DFT results

MgSiN2 in P3m1, (0001) biaxial strain, ε = +1.5% by RPBE (remark: without LO-TO splitting) -> highest phonon wavenumber at q = 0 (without LO–TO splitting) 1000 1/cm; vs measured: unstrained MgSiN2 (wurtzite-derived orthorhombic, Pna21): highest zone-centre phonon 1026 cm⁻¹ (powder, Raman)